When AlAs$_{3}$Te$_{6}$ (Cm) is calculated with HSEsol, the calculated minimum direct energy gap is 1.02 eV, the calculated E$_{g}$ (with SOC) is 0.60 eV, the theoretical density is 6.06 g/cc and the energy above the convex hull of competing phases is 5 meV per atom. When the (101) face of IrOsZr$_{2}$Sb$_{2}$ (P$\bar{4}$m2) is calculated with r²SCAN, the surface energy is 1.6 J m-2. When Al$_{2}$Be$_{2}$O$_{5}$ (Pna2$_{1}$) is calculated with r²SCAN, the electronic part of the relative permittivity at the r²SCAN level is 2.77. We ran r²SCAN on NiNb$_{2}$ (P4$_{2}$/mnm) and found that its largest site-resolved magnetic moment is 0.41 μ_B, its spontaneous magnetization is 0.09 T, its modulus of the electron spin polarization P(E$_{F}$) is 2 % and its energy of the lowest non-ferromagnetic order relative to the ferromagnetic state is 4 meV per magnetic atom. When Ba4SrO5 (I4/m) is calculated with r²SCAN, the vertical energy gap from the conduction band edge to the next band up is 0.88 eV, the smallest energy separation to the next band among states near the valence band maximum is 0.06 eV, the effective hole mass m$_{h}$* along the direction of smallest mass is 0.39 m_0, the effective hole mass m$_{h}$* along the direction of largest mass is 6.45 m_0, the energy separation between the VBM and the opposite-spin valence band edge is 0.00 eV and the energy separation between the highest and second-highest valence bands at the VBM k-point is 0.25 eV. We ran r2SCAN+U on CuPdPt2O7 (Cmmm) and found that its calculated band gap E$_{g}$ is 0.3 eV. We ran r2SCAN+rVV10 on Be3P2 (P-421m) and found that its modulus of rigidity is 75 GPa and its Young modulus is 180 GPa. When the (310) face of ZnCd$_{2}$HgMg$_{4}$Sb$_{16}$ (P1) is calculated with r2SCAN+rVV10 (remark: perhaps lowered by a distortion), the surface energy is 0.6 J m-2. We ran r²SCAN on Ba$_{2}$CsGeO$_{4}$F (I4/mcm) and found that its formation energy is -2.7 eV atom⁻¹. When Cu4MgNb2Te8 (P-4m2) is calculated with AMSET without the carriers' screening of phonons (r2SCAN's bands fitted to HSE06's, with spin-orbit coupling), the fraction of hole scattering due to polar phonons in the pure crystal at 600 K is 82 %, the p-type power factor anisotropy at 600 K (AMSET, best-axis peak over worst-axis value at the same doping) is 2.0, the (S²σ)_max for hole doping along the highest-PF axis (AMSET, T = 600 K) is 15.9 μW/(cm K²), the AMSET electrical conductivity at 600 K for a hole concentration of 10¹⁹ cm⁻³ is 25 S/cm and the AMSET-calculated mobility at 600 K for a hole concentration of 10¹⁹ cm⁻³ is 16 cm² V⁻¹ s⁻¹. When In$_{2}$Pd$_{3}$S$_{2}$ (R$\bar{3}$m) is calculated with r²SCAN, the formation energy is -0.5 eV atom⁻¹. When Nb3Sb (Pm-3n) is calculated with PBEsol, the theoretical density is 9.26 g/cc and the electronic DOS g(E$_{F}$) is 0.39 per eV per atom. In the lab, it shows a density of 9.126 g/cm³ (β-W). When Nb$_{2}$Zr$_{2}$CN$_{3}$ (P4mm) is calculated with r²SCAN, the magnetic moment is 0.0 μ_B/atom. When Re$_{3}$MoO$_{8}$ (P2) is calculated with r²SCAN, the cell volume per atom is 10 A^3/atom. We ran r²SCAN on B2 TiOs (Pm-3m) and found that its cell volume per atom is 15 A^3/atom. When TiOs (Pm-3m) is measured, the volume is 14.47 Å³/atom (diffraction). We ran HSE06 with spin-orbit coupling where it matters, averaged at 300 K, over all directions on NaCa2Y2AsS4 (C2/m) (carriers: holes) and found that its average hole effective mass (HSE06) is 0.61 m_0.